Simulation summary

Mg6ZrO8 (space group Fm-3m) by GW (G0W0@HSE06) -> calculated smallest direct gap 7.484 eV
SrZnO2 (space group Pnma) by rMS-RPBEl -> calculated smallest direct gap 2.470 eV [experiment: SrZnO2 (Pnma): band gap = 3.95 eV (nanostructure, optical absorption edge)]